First-principles data

Experimentally, KFeO2 (Pbca) has an ordered moment of 3.91 μB (for Fe, neutron powder diffraction). With r²SCAN, we obtain for KFeO₂ (potassium ferrite) (space group Ima2, no. 46) a maximum local moment m_max of 3.48 Bohr magnetons, a magnetization of 0.00 T and an energy of the lowest non-ferromagnetic order relative to the ferromagnetic state of -471.2 meV per magnetic atom.

With r²SCAN, we obtain for TiFeRu4Al2 (space group I41/amd) a maximum local moment m_max of 2.89 Bohr magnetons, a magnetization of 0.00 T, a spin polarization ratio at the Fermi energy (absolute value) of 0.0 % and an energy of the lowest non-ferromagnetic order relative to the ferromagnetic state of -63 meV per magnetic atom.

With r²SCAN+U, we obtain for V₇O₁₅ (space group C2/m, no. 12) (remark: the magnetic order is undecided) a maximum local moment m_max of 1.29 Bohr magnetons, a magnetization of 0.23 T and a spin polarization ratio at the Fermi energy (absolute value) of 100 %.

Calculations on Cr₂Cd₃O₆ (space group C2/m, no. 12) with r²SCAN+U yield a maximum local moment m_max of 2.43 Bohr magnetons, a magnetization of 0.00 T and an energy of the lowest non-ferromagnetic order relative to the ferromagnetic state of -25 meV per magnetic atom.

Calculations on MoGeSb (space group Pmmn, no. 59) with r²SCAN yield a maximum local moment m_max of 0.55 Bohr magnetons, a magnetization of 0.00 T, a spin polarization ratio at the Fermi energy (absolute value) of 0.0 % and an energy of the lowest non-ferromagnetic order relative to the ferromagnetic state of -14 meV per magnetic atom.

With r²SCAN+U, we obtain for V₂AcRbO₆ (space group P4/mmm, no. 123) a maximum local moment m_max of 0.70 Bohr magnetons, a magnetization of 0.00 T and an energy of the lowest non-ferromagnetic order relative to the ferromagnetic state of -22.2 meV per magnetic atom.

With r²SCAN+rVV10, we obtain for KVF₃ (potassium vanadium trifluoride) (space group C222₁, no. 20) a maximum local moment m_max of 2.14 Bohr magnetons, a magnetization of 0.00 T and an energy of the lowest non-ferromagnetic order relative to the ferromagnetic state of -121.8 meV per magnetic atom.

Calculations on RuThFeO₆ (space group P2₁/m, no. 11) with r²SCAN+U yield a maximum local moment m_max of 3.70 Bohr magnetons, a magnetization of 0.00 T and an energy of the lowest non-ferromagnetic order relative to the ferromagnetic state of -8.8 meV per magnetic atom.

With r²SCAN, we obtain for Mg2MnN2 (space group I4/mmm) a maximum local moment m_max of 3.22 Bohr magnetons, a magnetization of 0.00 T, a spin polarization ratio at the Fermi energy (absolute value) of 0.0 % and an energy of the lowest non-ferromagnetic order relative to the ferromagnetic state of -91 meV per magnetic atom.

With r²SCAN, we obtain for ZnNiCo₂ (space group Pmma, no. 51) (remark: the magnetic order is undecided) a maximum local moment m_max of 1.94 Bohr magnetons, a magnetization of 0.99 T, a spin polarization ratio at the Fermi energy (absolute value) of 65 % and an energy of the lowest non-ferromagnetic order relative to the ferromagnetic state of 3 meV per magnetic atom.

Calculations on Cu₃La₃O₇ (space group Cm, no. 8) with r²SCAN (remark: the magnetic order is undecided) yield a maximum local moment m_max of 0.42 Bohr magnetons, a magnetization of 0.11 T and an energy of the lowest non-ferromagnetic order relative to the ferromagnetic state of 0.0 meV per magnetic atom.

With r²SCAN, we obtain for MnNi₂O₄ (space group Imma, no. 74) a maximum local moment m_max of 2.83 Bohr magnetons, a magnetization of 0.51 T and a spin polarization ratio at the Fermi energy (absolute value) of 100 %.

With r²SCAN, we obtain for Pd₅FeH (space group P3, no. 143) a maximum local moment m_max of 3.63 Bohr magnetons, a magnetization of 0.58 T, a spin polarization ratio at the Fermi energy (absolute value) of 48 % and an energy of the lowest non-ferromagnetic order relative to the ferromagnetic state of 45.8 meV per magnetic atom.

In experiments on Fe2CrO4 (spinel, Fd-3m), the saturation moment per atom is 0.29 μB (approximate). With r²SCAN, we obtain for Fe₂CrO₄ (chromium ferrite) (space group Imma, no. 74) a maximum local moment m_max of 3.59 Bohr magnetons, a magnetization of 0.46 T, a spin polarization ratio at the Fermi energy (absolute value) of 45 % and an energy of the lowest non-ferromagnetic order relative to the ferromagnetic state of -156 meV per magnetic atom.

With GGA-PBE, we obtain for Cu3CdMn4O12 (space group Im-3) a maximum local moment m_max of 2.26 Bohr magnetons, a magnetization of 0.55 T and an energy of the lowest non-ferromagnetic order relative to the ferromagnetic state of 23 meV per magnetic atom.

Calculations on Mn₂LaAs₂ (space group I4/mmm, no. 139) with r²SCAN yield a maximum local moment m_max of 3.77 Bohr magnetons, a magnetization of 0.00 T, a spin polarization ratio at the Fermi energy (absolute value) of 0.0 % and an energy of the lowest non-ferromagnetic order relative to the ferromagnetic state of -240 meV per magnetic atom.